First-principles data

formula & symmetry & system & theory & remark & result & experiment \\
\hline
triclinic C$_{7}$H$_{7}$FO$_{4}$ & P-1, #2 & - & DD-PBE0 & - & calculated minimum direct band gap 5.771 eV & - \\
tetragonal Ag$_{4}$HfSc$_{3}$ & I4/mmm, #139 & ordering with I4/mmm symmetry, 50% of pairs unlike & r2SCAN+SOC & - & density of states within about 0.4 eV of the Fermi energy 0.953 states/eV per atom & - \\
tetragonal Sn$_{2}$CsBr$_{5}$ & I4/mcm, #140 & ε_[110] = -1.5%, uniaxial & DFT (PBEsol) & doubtful & m$_{e}$* 0.40 m_e & - \\
monoclinic Zn$_{3}$HgSSe$_{3}$ & Cm, #8 & +2.4% biaxial strain parallel to (001), zero out-of-plane strain & DFT (r2SCAN) & - & harmonic average of the effective mass of holes over crystal directions 0.244 m_e; strain energy per atom 11.06 meV/atom; mean in-plane stress σ$_{∥}$ (positive = tensile) 3.095 GPa & - \\
ψ-In$_{2}$Au$_{3}$ & - & - & DFT (PBEsol) & - & density of states within about 0.2 eV of the Fermi energy 0.267 states/eV per atom & - \\
triclinic C$_{10}$H$_{6}$Cl$_{2}$N$_{2}$S$_{2}$ & P-1, #2 & at a pressure of 1 GPa & rVV10 & - & lowest optical phonon frequency at Γ (imaginary shown as negative) 61.72 cm-1 & - \\
tetragonal CoTi$_{2}$ & I4/mmm, #139 & ε_[110] = +2.4%, uniaxial & HSE03 & - & magnetic moment 0.16 μB per atom & - \\
monoclinic C$_{4}$Br$_{2}$F$_{6}$Te & C2/c, #15 & - & r2SCAN+D3(BJ) & doubtful & m$_{e}$* 3.48 m_e & - \\
Ti5W & Amm2 & - & DFT (r2SCAN) & - & density of states within about 0.2 eV of the Fermi energy 1.308 states/eV per atom & - \\
orthorhombic AlCo$_{6}$Mn$_{5}$ & Cmmm, #65 & - & PBEsol+DMFT & - & long-time d-shell moment in the paramagnet (maximum over sites) 3.172 Bohr magnetons; largest instantaneous d-shell moment m$_{inst}$ 3.412 Bohr magnetons & - \\
cubic IrV$_{3}$N & Pm-3m, #221 & - & BEEF-vdW & without LO-TO splitting & highest phonon wavenumber at q = 0 (without LO–TO splitting) 712 cm-1 & - \\
rhombohedral TiSi$_{4}$C$_{5}$ & R3m, #160 & ε_[1-100] = +2%, uniaxial & DFT (PBEsol) & - & volume per atom 11.0 Å^3/atom & - \\
triclinic C$_{2}$H$_{8}$ClNOGe & P-1, #2 & - & r2SCAN+D3(BJ) & doubtful & harmonic average of the effective mass of holes over crystal directions 4.714 m_e & - \\
tetragonal Ga$_{2}$Mn & P4/mmm, #123 & - & MACE-MPA-0 (machine-learned potential) & - & volume per atom 16.5 Å^3/atom & - \\
CaTiO3 & I4/m & - & DFT (r2SCAN) & - & volume per atom 14.1 Å^3/atom & CaTiO3 (Pnma): volume 11.18 Å³/atom (298 K, diffraction) \\
hcp ruthenium & - & biaxial ε$_{∥}$ = -1.6%, (0001) plane & CHGNet 0.3.0 (machine-learned potential) & - & lowest optical phonon frequency at Γ (imaginary shown as negative) 34.94 cm-1 & - \\